At the DFT-LDA level, HgZnSTe (space group R3m) (under an applied pressure of 6 GPa) shows a lowest zone-centre optic mode frequency (negative when imaginary) of 21.06 cm⁻¹.
Experimentally, VC (Fm-3m) has a volume of 9.14 Å³/atom (diffraction). At the RPBE level, rock-salt VC (space group Fm-3m) shows an atomic volume of 9.2 A^3/atom.
At the revPBE+D3(BJ) level, Hg2SeS (space group P-4m2) shows an atomic volume of 27.4 A^3/atom.
According to DFT (PBE), Ga2AlPAs2 (space group P3m1) ([0001] axis strained uniaxially by -1.2%) (remark: doubtful) has a total (electronic + ionic) dielectric constant of 13.7.
According to DFT (PBEsol), Sc3PbC (space group Pm-3m) has an electronic DOS in a window of about ±0.2 eV centered on the Fermi energy of 0.499 states/eV per atom.
According to PET-OMat-S (machine-learned potential), TaNbCo6 (space group P-6m2) ([0001] axis strained uniaxially by -1.2%) has an atomic volume of 12.0 A^3/atom.
At the DFT (PBE) level, Mg5ZnO6 (space group P31m) (shear strain of +0.75% between the [11-20] and [0001] directions) shows an average nearest-neighbor distance of 1.988 Å, a shortest center-to-vertex distance in the Mg coordination polyhedron of 1.982 Å and a distance from Mg to its farthest first-shell neighbor of 2.004 Å.
According to rev-vdW-DF2, SnGeSe2 (space group Cm) has a relative energy vs. Pmc21 ordering of 1.830 meV per atom.
In the lab, CrSi2 (P6422) shows a band gap of 0.3 eV (approximate). According to HSE06 hybrid DFT, chromium disilicide (space group P6422) has a calculated E_gap of 1.23 eV.
According to DFT (PBEsol), K3Na2Cl5 (space group Immm) ([010] axis strained uniaxially by +0.5%) has an atomic volume of 26.9 A^3/atom.
According to DFT (PBE), AgBS2 (space group R3m) has a calculated E_gap of 0.54 eV.
According to PET-OMAD-S+D3(BJ) (machine-learned potential), NaLiSe2 (space group P-3m1) has a ΔHf of -0.84 eV/atom.
According to DFT (PBE), TaNbV2O10 (space group Pm) ([010] axis strained uniaxially by +2%) has a calculated direct band gap of 1.722 eV.
According to GFN1-xTB (tight binding), W2Mo2S5Se3 (space group P3m1) (biaxial ε∥ = +1.2%, (0001) plane) (remark: doubtful: it relaxed to a cell whose proportions differ from the given one's by over 8%; without LO-TO splitting) has a highest-frequency Γ mode without LO–TO splitting of 431 cm⁻¹.
According to DFT (PBEsol), Y3InN4 (space group I4/mmm) has an electron band mass of 0.27 mₑ.
According to vdW-DF-cx, InBN2 (space group C2/m) (remark: doubtful: it includes the strain energy of another functional's geometry) has a ΔHf of -0.22 eV/atom.